PBEsol predicts that C2CsS6Sc (R-3, no. 148) has a volume of 26 Å³/atom. HSE06 gives Ag2O7P2 (C2/m, no. 12) a volume of 13 Å³/atom. PET-MAD-S 1.6 (machine-learned potential) gives ZnLaYAl intermetallic (F-43m, no. 216) a volume of 25 Å³/atom. r2SCAN gives magnesium zinc cadmium selenide (Mg2Zn3CdSe6) (P1, no. 1) a volume of 25 Å³/atom. HSE06 gives Nb4Mo3Ir intermetallic (Pmmm, no. 47) a volume of 16 Å³/atom. HSE06 predicts that ScPdNi4 intermetallic (F-43m, no. 216) (+3% axial strain in the [110] direction) has a volume of 13 Å³/atom. r2SCAN predicts that AlGaS2Te (Cc, no. 9) has a volume of 26 Å³/atom. r2SCAN+D3(BJ) predicts that SiF4 (I-43m) (remark: doubtful: two programs disagree under rev-vdW-DF2) has a volume of 14 Å³/atom. Measurements on it find a volume of 15.83 Å³/atom (diffraction). r2SCAN predicts that Pt2RhAl intermetallic (P4/mmm, no. 123) has a volume of 14 Å³/atom. SCAN+rVV10 predicts that Ca3STe2 (I4/mmm, no. 139) has a volume of 29 Å³/atom. LDA predicts that NaKTl2Br4 (Cmmm) has a volume of 32 Å³/atom. PBEsol gives NaCl-type GaTe (+0.75% biaxial strain parallel to (001)) a volume of 25 Å³/atom. In experiments on unstrained GaTe (C2/m), the volume is 29.94 Å³/atom (diffraction). SOGGA predicts that beryllium mercury telluride (BeHg3Te4) (P-43m, no. 215) has a volume of 31 Å³/atom. r2SCAN predicts that Sc2Mn3Sn intermetallic (C2/m, no. 12) has a volume of 19 Å³/atom. PBE0+SOC gives rubidium indium iodide (RbIn4I5) (I4/m, no. 87) (+2.25% biaxial strain parallel to (001)) a volume of 47 Å³/atom. PBEsol predicts that InN (F-43m) (-1.2% biaxial strain in the (001) plane) has a volume of 15 Å³/atom. Experimentally, unstrained InN (P63mc) has a volume of 15.39 Å³/atom (diffraction). r2SCAN gives Al5As2P2Sb (R3m, no. 160) (at 6 GPa) a volume of 22 Å³/atom. PBEsol predicts that CaYIr4 intermetallic (F-43m, no. 216) (+1% biaxial strain parallel to (001)) has a volume of 18 Å³/atom. LDA predicts that Cu3Au2Sn intermetallic (C2/m, no. 12) (-3% biaxial strain parallel to (010)) (remark: doubtful: it relaxed to a cell whose proportions differ from the given one's by over 8%) has a volume of 15 Å³/atom. r2SCAN gives scandium indium aluminum nitride (Sc2InAlN4) (R-3m, no. 166) (+0.75% biaxial strain parallel to (0001)) a volume of 11 Å³/atom. MACE-MPA-0 (machine-learned potential) predicts that TaW2Ti intermetallic (Imm2, no. 44) has a volume of 17 Å³/atom. PET-MAD-S 1.6 (machine-learned potential) gives tantalum vanadium palladium silicide (TaVPd2Si4) (P4/mmm, no. 123) a volume of 14 Å³/atom. PET-OMat-S (machine-learned potential) gives cobalt nickel gallium germanide (CoNiGa2Ge2) (P-4m2, no. 115) a volume of 15 Å³/atom. rVV10 gives AlAsInP (Pmm2, no. 25) (+2% biaxial strain parallel to (001)) a volume of 26 Å³/atom.